Calculated properties

At the r2SCAN+U level, the olivine NiMgSiO4(100) surface shows a surface energy of 1.07 J/m².

At the r²SCAN level, CdRb2GeTe4 (space group No. 121) shows a density of 4.96 g/cm³, an energy above competing phases of -13 meV/atom and a cohesive energy of 2.68 eV/atom.

According to r²SCAN, NpCe3O8 (space group No. 166) has an elongation of the equilibrium shape of 1, a flatness of the equilibrium shape of 1, a share of the equilibrium shape on its main form of face of 75 %, a mean surface energy of the equilibrium shape of 0.882 J/m², a formation energy of a 5 nm particle of -3.609 eV per atom and a sphericity of the equilibrium shape of 0.85.

At the r²SCAN level, the (100) surface of Tc3CoRu9 (space group Pm) shows a surface energy of 2.32 J/m².

At the r²SCAN level, Pt6As (space group P4/mmm) shows a net magnetic moment of 0.00 μB per atom.

At the HSE level, Y4Cu4W7TeO32 (space group P1) shows a volume of 12.5 Å³ per atom.

According to r²SCAN, La2Pt7In12 (space group P-6) has a net magnetic moment of 0.00 μB per atom.

At the r²SCAN level, τ-boride Co20Ti3B6 shows an elongation of the equilibrium shape of 1, a flatness of the equilibrium shape of 1, a mean surface energy of the equilibrium shape of 2.764 J/m², a formation energy of a 5 nm particle of -0.062 eV per atom and a sphericity of the equilibrium shape of 0.98.

According to r2SCAN+U+rVV10, the (0001) surface of Mn3WO6 (space group R3) has a surface energy of 1.05 J/m².

At the the study of a defect (r2SCAN+rVV10, against HSE06's band edges) level, Be(In) in defect chalcopyrite In2HgTe4 (space group No. 82) shows a defect's formation energy in mid-gap, under the growth that favours it of 0.42 eV.

At the r²SCAN level, the Ga5CuRh6(132) surface (space group No. 65) shows a surface energy of 1.74 J/m².

At the r²SCAN level, the V4Ni2O9(10-2) surface (space group No. 2) shows a work function of 4.39 eV.

According to r²SCAN, the AgMg2Sc(311) surface (space group No. 225) (remark: perhaps lowered by a distortion) has a surface energy of 0.93 J/m².

According to r²SCAN, the InAuLa(0001) surface (space group No. 189) has an adsorption energy of whole CH4 in r2SCAN of -0.16 eV.

According to r2SCAN+U+rVV10, MnZnCl4 (space group No. 166) (remark: with most of the surface rearranged) has an elongation of the equilibrium shape of 1, a flatness of the equilibrium shape of 1.911, a share of the equilibrium shape on its main form of face of 37 %, a mean surface energy of the equilibrium shape of 0.25 J/m², a formation energy of a 5 nm particle of -1.432 eV per atom and a sphericity of the equilibrium shape of 0.89.

At the r²SCAN level, the Hf4C3O(201) surface (space group No. 65) shows a surface energy of 1.76 J/m².

According to r²SCAN, AuPt (space group No. 129) has a density of 19.90 g/cm³, an energy above competing phases of 31 meV/atom, a cohesive energy of 4.52 eV/atom and a states at Fermi level of 0.84 per eV per atom.

According to r²SCAN, the OsTi3Zr2(21-31) surface (space group No. 166) has a surface energy of 2.33 J/m².

According to r²SCAN, BeHgSe2 (space group No. 122) has a formation energy of -0.57 eV per atom.

At the r²SCAN level, Co4Fe3Ge (space group No. 229) shows a largest atomic moment of 3.12 μB, a magnetisation of 1.97 T, a size of the spin polarisation at Fermi level of 14 % and a lead of parallel spins over the best other order of 194 meV per magnetic atom.

At the r²SCAN level, KNaSi2O5 (space group P21/c) shows a formation energy of -2.74 eV per atom.

At the r²SCAN level, Ga4CdAs4S (space group No. 82) shows a volume of 23.3 Å³ per atom.

At the the RPA on the rivals' mixture (on r2SCAN's orbitals) level, ordered Mg0.75Cd0.25S (space group No. 65) shows an energy above the rivals' mixture by the RPA of 39 meV per atom.

According to r²SCAN, the Nb10Ge6C(10-12) surface (space group No. 162) has a surface energy of 2.06 J/m².

According to r²SCAN, Hf6Co7Ga16 (space group Fm-3m) has a net magnetic moment of 0.15 μB per atom.

According to r²SCAN, double perovskite ReMnCa2O6 has a largest atomic moment of 3.86 μB, a magnetisation of 0.00 T and a lead of parallel spins over the best other order of -23 meV per magnetic atom. Experimentally, ReMnCa2O6 (P21/c) has an ordered moment of 4.35 μB (monoclinic double perovskite, for Mn, 2 K, neutron powder diffraction).

At the r2SCAN+rVV10 level, Nb5Al (space group Cmmm) shows an elongation of the equilibrium shape of 1, a flatness of the equilibrium shape of 1.054, a share of the equilibrium shape on its main form of face of 31 %, a mean surface energy of the equilibrium shape of 2.52 J/m², a formation energy of a 5 nm particle of 0.220 eV per atom and a sphericity of the equilibrium shape of 0.95.

At the r2SCAN+rVV10 level, Al2LaSi2 (space group No. 164) shows a bulk modulus of 79 GPa.

At the r2SCAN+rVV10 level, a (30-31)-oriented surface of cesium magnesium bromide (CsMgBr3) (space group No. 194) shows a surface energy of 0.25 J/m².

According to r²SCAN, the (101) surface of Ag2InBO4 (space group I-4) has a surface energy of 0.54 J/m².

At the r2SCAN+rVV10 level, the CdBa2Se3(102) surface (space group No. 62) shows a surface energy of 0.69 J/m².

At the r2SCAN+rVV10 level, the (211) surface of cubic perovskite CsCdBr3 (space group Pm-3m) shows an adsorption energy of CO by the try's functional of -0.216 eV.